Simulation summary

Formula, Space group, System, Method, Remark, Result, expt.
trigonal In3TeSeS, "P3m1, trigonal", -, DFT (PBE), -, density of states within about 0.2 eV of the Fermi level 0.426 states/eV per atom, -
monoclinic HfZrSi2, "P2_1/m, monoclinic", "(010)-oriented surface, 5.7 Å film", DFT (PBE), doubtful, density of states within about 0.2 eV of the Fermi level 0.381 states/eV per atom, -
orthorhombic MnAs (manganese monoarsenide), "Pnma, orthorhombic", -, DFT (PBEsol), -, density of states within about 0.2 eV of the Fermi level 0.533 states/eV per atom; spin polarisation near the Fermi level -44.24 %; largest spin moment on one atom 1.668 μB, "MnAs (P63/mmc): ordered moment = 3.3 μB (for Mn, at 4 K, by neutron diffraction)"
Ta (elemental tantalum), -, "(111) thin film, about 10 Å thick, with Nb for the outermost Ta", r2SCAN meta-GGA, -, density of states within about 0.2 eV of the Fermi level 1.099 states/eV per atom, -
tetragonal Co2HfSi2, "I4/mmm, tetragonal", "(100)-oriented surface, 5.6 Å film", DFT (PBE), -, density of states within about 0.2 eV of the Fermi level 1.083 states/eV per atom, -
orthorhombic TaWSe4, "Pmmn, orthorhombic", "2D sheet, 2 layers", AM05, "doubtful: the run may have ended in a false, metastable or unconverged electronic or spin state", density of states within about 0.2 eV of the Fermi level 0.708 states/eV per atom, -
CoNiSi, F-43m, "(110) surface, 9.5 Å film", DFT (PBE), -, density of states within about 0.2 eV of the Fermi level 1.406 states/eV per atom; spin polarisation near the Fermi level -59.02 %; largest spin moment on one atom 1.637 μB, -
tetragonal LiSc, "P4/nmm, tetragonal", "(100)-oriented surface, 9.6 Å film", DFT (PBEsol), -, density of states within about 0.2 eV of the Fermi level 1.355 states/eV per atom, -
hexagonal W2AlN, "P6_3/mmc, hexagonal", -, DFT (PBE), -, density of states within about 0.2 eV of the Fermi level 0.511 states/eV per atom, -
orthorhombic HfTaSi, "Pnma, orthorhombic", "(010)-oriented surface, 7.2 Å film", DFT (PBEsol), -, density of states within about 0.2 eV of the Fermi level 0.786 states/eV per atom, -
NiSi, Pmmn, "(100) surface, 5.9 Å film", r2SCAN meta-GGA, -, density of states within about 0.2 eV of the Fermi level 0.340 states/eV per atom, -
Ir2Ni, -, "(0001) thin film, about 13 Å thick ({111} on the underlying cubic axes)", LDA (VWN), -, density of states within about 0.2 eV of the Fermi level 1.670 states/eV per atom; largest spin moment on one atom 0.000 μB, -
FeCo2, -, "(0001) thin film, about 12 Å thick ({111} on the underlying cubic axes), with Pt for the outermost Co", DFT (PBE), -, density of states within about 0.2 eV of the Fermi level 0.762 states/eV per atom; spin polarisation near the Fermi level -46.28 %; largest spin moment on one atom 2.659 μB, -
orthorhombic MnIrSi, "Pnma, orthorhombic", "(010)-oriented surface, 3.9 Å film", DFT (PBE), -, density of states within about 0.2 eV of the Fermi level 0.834 states/eV per atom; spin polarisation near the Fermi level -42.24 %; largest spin moment on one atom 3.754 μB, -
orthorhombic CoNiB, "Fmmm, orthorhombic", "(110)-oriented surface, 7.1 Å film", vdW-DF, -, density of states within about 0.2 eV of the Fermi level 0.979 states/eV per atom; spin polarisation near the Fermi level -41.75 %; largest spin moment on one atom 1.177 μB, -
C40 niobium disilicide, "P6_422, hexagonal", "(0001)-oriented surface, 8.8 Å film", DFT (PBE), -, density of states within about 0.2 eV of the Fermi level 0.767 states/eV per atom, -
TaAs, P-6m2, -, DFT (PBEsol), -, density of states within about 0.2 eV of the Fermi level 0.144 states/eV per atom, -
trigonal H2CoO2, "P-3m1, trigonal", -, rev-vdW-DF2, "doubtful: the average over energy may be far from the value at the Fermi level itself, and can even change the other way", density of states within about 0.2 eV of the Fermi level 0.918 states/eV per atom, -
orthorhombic Mg2Cu, "Fddd, orthorhombic", "(010)-oriented surface, 4.5 Å film", r2SCAN meta-GGA, doubtful, density of states within about 0.2 eV of the Fermi level 0.499 states/eV per atom, -
cubic GeNiSi, "F-43m, cubic", "(110)-oriented surface, 7.8 Å film", DFT (PBEsol), -, density of states within about 0.2 eV of the Fermi level 0.283 states/eV per atom, -
ZrTi2N2O, I4mm, "(110) surface, 8.7 Å film", r2SCAN meta-GGA, -, density of states within about 0.2 eV of the Fermi level 0.495 states/eV per atom, -
MnP-type palladium monosilicide, "Pnma, orthorhombic", "(010)-oriented surface, 6.9 Å film", DFT (PBEsol), -, density of states within about 0.2 eV of the Fermi level 0.407 states/eV per atom, -
InGaBAs3, P3m1, -, DFT (PBE), -, density of states within about 0.2 eV of the Fermi level 0.051 states/eV per atom, -
monoclinic RuRh5, "C2/m, monoclinic", "(100)-oriented surface, 17.0 Å film", DFT (PBE), -, density of states within about 0.2 eV of the Fermi level 1.208 states/eV per atom, -
rocksalt lanthanum monophosphide, "Fm-3m, cubic", "(001)-oriented surface, 15.1 Å film", WC, doubtful, density of states within about 0.2 eV of the Fermi level 0.066 states/eV per atom, -
ThCr2Si2-type LaCo2P2, -, "(101)-oriented surface, 10.6 Å film", DFT (PBE), -, density of states within about 0.2 eV of the Fermi level 0.798 states/eV per atom; spin polarisation near the Fermi level 0.81 %; largest spin moment on one atom 0.022 μB, -
Heusler LiPd2Ge, "Fm-3m, cubic", "(110)-oriented surface, 4.2 Å film", DFT-LDA, -, density of states within about 0.2 eV of the Fermi level 0.424 states/eV per atom, -
rhombohedral Ni2Cu3, "R-3m, rhombohedral", "(10-11)-oriented surface, 8.6 Å film", DFT (PBEsol), -, density of states within about 0.2 eV of the Fermi level 0.891 states/eV per atom, -
tetragonal FeCoNi, "I4mm, tetragonal", "(110)-oriented surface, 8.7 Å film", DFT (PBE), -, density of states within about 0.2 eV of the Fermi level 1.090 states/eV per atom; spin polarisation near the Fermi level -67.08 %; largest spin moment on one atom 3.013 μB, -
tetragonal TaNbRu2, "P4/mmm, tetragonal", "(110)-oriented surface, 4.3 Å film", DFT (PBE), -, density of states within about 0.2 eV of the Fermi level 1.057 states/eV per atom, -
1T-titanium(IV) selenide, "P-3m1, trigonal", -, LDA (VWN), -, density of states within about 0.2 eV of the Fermi level 0.330 states/eV per atom; mean Fermi velocity 4.257 10⁵ m/s, -
monoclinic TiNbSi4, "P2_1/m, monoclinic", "(010)-oriented surface, 3.6 Å film", r2SCAN+rVV10, -, density of states within about 0.2 eV of the Fermi level 0.559 states/eV per atom, -